{"compound": "Mg2SBr2", "space_group": "P-3m1, no. 164", "method": "r²SCAN+rVV10", "volume per atom [Å³/atom]": 22.7}
{"compound": "RbSeF5", "space_group": "Pnma, no. 62", "method": "DFT (r2SCAN)", "volume per atom [Å³/atom]": 16.9}
{"compound": "NbRhPdPt", "space_group": "I-4m2, no. 119", "method": "DFT (r2SCAN)", "volume per atom [Å³/atom]": 15.2}
{"compound": "NbMoS4", "space_group": "P-6m2, no. 187", "method": "r²SCAN+rVV10", "volume per atom [Å³/atom]": 18.7}
{"compound": "AuAs2", "space_group": "C2/c, no. 15", "method": "DFT (r2SCAN)", "volume per atom [Å³/atom]": 21.9}
{"compound": "CuAgZnGa", "space_group": "P4mm", "method": "DFT (r2SCAN)", "volume per atom [Å³/atom]": 14.5}
{"compound": "Yb2CuOsO6", "space_group": "C2/m, no. 12", "method": "DFT (r2SCAN)", "volume per atom [Å³/atom]": 11.9}
{"compound": "CrW2Se4S2", "space_group": "Pc, no. 7", "method": "r²SCAN+rVV10", "volume per atom [Å³/atom]": 19.5}
{"compound": "SrIr2Ga3", "space_group": "Cmcm, no. 63", "method": "DFT (r2SCAN)", "volume per atom [Å³/atom]": 18.8}
{"compound": "AgVO3", "space_group": "P21/m", "expt.": "AgVO3 (C2/c): volume 14.08 Å³/atom (diffraction)", "method": "DFT (r2SCAN)", "volume per atom [Å³/atom]": 15.8}
{"compound": "Cs2NbCl2F4", "space_group": "C2/m, no. 12", "method": "r²SCAN+rVV10", "volume per atom [Å³/atom]": 23.3}
{"compound": "Pt2Cu3Au", "space_group": "P4/mmm", "method": "DFT (r2SCAN)", "volume per atom [Å³/atom]": 13.8}
{"compound": "Sc4TiZn5", "space_group": "P4/mmm, no. 123", "method": "DFT (r2SCAN)", "volume per atom [Å³/atom]": 17.8}
{"compound": "Sr2PdPt4As3", "space_group": "P-4m2, no. 115", "method": "DFT (r2SCAN)", "volume per atom [Å³/atom]": 19.9}
{"compound": "C18H6Mg3O12", "space_group": "R-3, no. 148", "method": "r²SCAN+rVV10", "volume per atom [Å³/atom]": 9.5}
{"compound": "Ti4Mn3Rh", "space_group": "Pmmm, no. 47", "method": "DFT (r2SCAN)", "volume per atom [Å³/atom]": 13.7}
{"compound": "NaAgSe", "space_group": "P4/nmm, no. 129", "method": "DFT (r2SCAN)", "volume per atom [Å³/atom]": 21.7}
{"compound": "Sr2Cu(SeO3)2Cl2", "space_group": "P2_1/c, no. 14", "method": "r²SCAN+U", "volume per atom [Å³/atom]": 16.3}
{"compound": "La3Mg3Zn8", "space_group": "Immm, no. 71", "method": "DFT (r2SCAN)", "volume per atom [Å³/atom]": 21.0}
{"compound": "Sr2PbV2O8", "space_group": "R3m", "method": "DFT (r2SCAN)", "volume per atom [Å³/atom]": 14.2}
{"compound": "Na3Ca2UO6", "space_group": "C2/m", "method": "r²SCAN+U", "volume per atom [Å³/atom]": 13.8}
{"compound": "CaMg4Pd", "space_group": "Pmma, no. 51", "method": "DFT (r2SCAN)", "volume per atom [Å³/atom]": 23.5}
{"compound": "BaNpTiO6", "space_group": "P-31c, no. 163", "method": "DFT (r2SCAN)", "volume per atom [Å³/atom]": 16.1}
{"compound": "Ba2ScPuS6", "space_group": "P2_1/c, no. 14", "method": "r²SCAN+rVV10", "volume per atom [Å³/atom]": 25.5}